First-principles data

compound; space group; system; theory; result; measured
GeClF3; Cmc2_1; at 3 GPa; MS0; mean electron mass 0.61 m_e; -
BS; Fmm2; -; HSE06; "reflectance at 589 nm 17.89 %; refractive index at 589 nm 2.466; extinction coefficient at 589 nm 0.000; refractive index at 193 nm 4.024; extinction coefficient at 193 nm 0.584"; -
Cr2FeS4; Fd-3m; +0.5% uniaxial strain along [001]; PBEsol; "density of states within about 0.4 eV of the Fermi level 0.518 states/eV per atom; spin polarisation near the Fermi level 78.65 %; largest spin moment on one atom 2.813 μB; energy relative to the unstrained cell 0.117 meV/atom; uniaxial stress, positive in tension 0.506 GPa"; unstrained Cr2FeS4 (Fd-3m): ordered moment 4.2 μB (powder, for Fe, neutron diffraction)
RuAlMo4N2; P-6m2; -1.5% uniaxial strain along [11-20]; r2SCAN; volume 12.6 Å³/atom; -
K2In3; I4/mmm; -; HISS+SOC; volume 36.1 Å³/atom; -
Pt3CoSc4; Pmm2; -; vdW-DF-cx; density of states within about 0.2 eV of the Fermi level 0.833 states/eV per atom; -
PtLi2H6; Fm-3m; -2% uniaxial strain along [110]; LDA; volume 7.6 Å³/atom; -
LiMgBi; Cmcm; -; r2SCAN+rVV10; volume 25.2 Å³/atom; -